Calculated properties

formula, space group, case, theory, volume [Å³ per atom], expt.
orthorhombic germanium selenide, -, -, LDA, 21.4, volume 22.91 Å³/atom (diffraction)
rhombohedral Mo2Si5C7, "R3m, No. 160", under 4 GPa pressure, GGA-PBEsol, 10.8, -
MgTiCo6C2, P4/mmm, -1% uniaxial strain along [100], MACE-MPA-0 (machine-learned potential), 10.5, -
cubic CoFe, "Pm-3m, No. 221", +2% [111] uniaxial strain, LDA, 10.7, unstrained CoFe (Pm-3m): volume 11.66 Å³/atom (diffraction)
orthorhombic ordered Sn0.5Ge0.5O2, "Cmmm, No. 65", ε_biax = -1% in the (001) plane, rigid-ion Morse (force field), 10.5, -
hexagonal Zr2PbO3, "P-6m2, No. 187", -, PET-OMat-S (machine-learned potential), 15.5, -
6H-zinc sulfide, "P6_3mc, No. 186", ε_biax = -4.5% in the (0001) plane, GGA-PBE, 18.9, "unstrained ZnS (16-layer polytype, P63mc): volume 19.78 Å³/atom (diffraction)"
CuBr-IV, P4/nmm, -, PET-OMat-S+D3(BJ) (machine-learned potential), 20.5, CuBr (F-43m): volume 23.03 Å³/atom (diffraction)
KCuMoN2, P-4m2, -0.5% uniaxial strain along [100], GGA-PBE, 16.7, -
tetragonal tin dioxide (SnO2), "P4_2/nmc, No. 137", -, r²SCAN, 11.3, SnO2 (P42/mnm): volume 11.91 Å³/atom (diffraction)
wurtzite magnesium oxide, -, -, GGA-PBEsol, 11.8, MgO (Fm-3m): volume 9.34 Å³/atom (diffraction)
orthorhombic Cr3B4, "Immm, No. 71", ε_biax = +2% in the (001) plane, GGA-PBE, 8.2, unstrained Cr3B4 (Immm): volume 8.20 Å³/atom (diffraction)
AgNbO3, R3c, -, GGA-PBE, 12.6, "AgNbO3 (Pbcm): volume 12.15 Å³/atom (292 K, diffraction)"
rhombohedral ordered Hf0.25Zr0.75N, "R-3m, No. 166", -1.5% [0001] uniaxial strain, GGA-PBEsol, 11.6, -
PbAg4Sb2, R-3m, -, r²SCAN, 23.1, -
MoW3S8, Imm2, -1% biaxial strain in the (010) plane, PBE+D3(BJ), 17.1, -